Computed values

According to r2SCAN, ordered Zr0.5Hf0.5N in P3m1, No. 156 has a volume of 12 Å³ per atom.

According to optB88-vdW, Ta7Ni in I4/mmm, No. 139 has a density of states within about 0.2 eV of the Fermi level of 0.750 states/eV per atom.

At the GW (G0W0 from r2SCAN) level, Mn3WO6 in R-3, No. 148 ([11-20] axis strained by -1.5%, remaining dimensions unchanged) (remark: not the ground state) shows a calculated band gap of 2.0 eV.

According to PBEsol, MnFe in Cmmm, No. 65 (remark: doubtful) has a net magnetic moment of 0.0 μB per atom.

According to AM05, Nb2Fe3Ni in R-3m, No. 166 (120° magnetic order) has a net magnetic moment of 0.0 μB per atom.

According to PBEsol, Be2Mg3Se2Te3 in R3m (+2% biaxial strain in the (0001) plane) has a mean electron effective mass of 0.22 electron masses.

At the PET-OMat-S (machine-learned potential) level, TaVGe in Imma, No. 74 (-1.6% uniaxial deformation along [100]) shows an energy relative to the unstrained cell of 2.129 meV/atom and a uniaxial stress, positive in tension of -2.674 GPa.

At the PBEsol level, AgNi7 in R-3m, No. 166 shows a net magnetic moment of 0.5 μB per atom.

At the PBEsol level, Sc2GaF9 in P-3m1 (remark: doubtful) shows a mean electron effective mass of 3.93 electron masses.

According to r2SCAN, cubic antiperovskite Ba3SnO (-3% isotropic strain within the (001) plane) has a density of 5.785 g/cm³, a mean distance to the nearest neighbour of 2.899 Å, a shortest distance from O to its first shell of neighbours of 2.651 Å, a longest distance from O to its first shell of neighbours of 2.790 Å and a strain normal to the (001) plane of 2.077 %.

At the r2SCAN level, Ga2BiO5 in C2/c shows a density of 7.458 g/cm³, a mean distance to the nearest neighbour of 1.994 Å, a lattice constant a of 9.990 Å, a lattice constant b of 5.494 Å, a lattice constant c of 7.413 Å and a β of the conventional cell of 110.3 °.

At the mBEEF level, La2PdCuO6 in R-3, No. 148 (+1% isotropic strain within the (0001) plane) shows a volume of 12 Å³ per atom.

At the r2SCAN level, AgCO3 in R-3c, No. 167 (+2% isotropic strain within the (0001) plane) shows a density of states within about 0.2 eV of the Fermi level of 0.481 states/eV per atom, an energy relative to the unstrained cell of 3.239 meV/atom and a mean in-plane stress, positive in tension of 2.464 GPa.

At the LDA level, NbW6 in C2/m, No. 12 shows a volume of 16 Å³ per atom.

At the rVV10 level, Si2SbTe2Se in Pm (on the lattice of Ge2SbTe2Se) shows a density of states within about 0.4 eV of the Fermi level of 0.253 states/eV per atom.

According to PBEsol, CuS in C2/c, No. 15 has a volume of 15 Å³ per atom. In the lab, CuS (P63/mmc) shows a volume of 16.82 Å³/atom (55 K, diffraction).